Formula & Symmetry & Case & Method & Volume [Å³/atom] & measured \\
\hline
fluorite-type strontium fluoride & - & - & r2SCAN & 16.2 & volume 16.26 Å³/atom (diffraction) \\
rutile niobium dioxide & P42/mnm, no. 136 & - & PBE & 12.0 & NbO2 (I41/a): volume 11.71 Å³/atom (diffraction) \\
silicon dioxide & Fddd, no. 70 & +1% [100] uniaxial strain & non-SCC DFTB (tight binding) & 13.1 & unstrained SiO2 (P3121): volume 12.58 Å³/atom (diffraction) \\
wolframite-type scandium tantalate & - & -4.5% isotropic strain within the (001) plane & BLYP & 11.6 & - \\
GeSi2O6 & C222, no. 21 & +1.6% [001] uniaxial strain & PET-OMat-S (machine-learned potential) & 14.9 & - \\
SrPbTi2O6 & P4mm & P4mm order with 67% unlike pairs & PBEsol & 12.1 & - \\
Ni3Co2Fe & P4mm, no. 99 & - & PBEsol & 10.5 & - \\
MgIn2GeO6 & P-6m2 & at 2 GPa & PET-OMAD-S+D3(BJ) (machine-learned potential) & 11.5 & - \\
Co2PtSi6 & P-3m1 & - & PET-OMat-S (machine-learned potential) & 13.9 & - \\
W2Mo2Ru3Rh & Pm & -2.4% uniaxial strain along [100] & PET-OMat-S (machine-learned potential) & 14.8 & - \\
Zr2SnCaS6 & P4/mmm, no. 123 & - & SevenNet-l3i5 (machine-learned potential) & 24.7 & - \\
ReCr3 & P4/mmm, no. 123 & - & r2SCAN & 12.2 & - \\